DFT results

Task: estimate the r²SCAN+rVV10 result for BiSb3Te6 [No. 160].
Answer: V/N 33.6 Å^3/atom

Q: What does r²SCAN+rVV10 give for HgCd2Te2S [No. 36]?
A: The V/N is 31.2 Å^3/atom.

Q: What does r2SCAN give for Nb4NiSi [P4/mcc]?
A: The calculated Eg is 0.00 eV.
Experiment gives Nb4NiSi (P4/mcc) a band gap of 0 eV (a metal, no gap).

Task: estimate the r²SCAN+U result for Zn2MnGeO6 [No. 146].
Answer: enthalpy of formation -1.83 eV/atom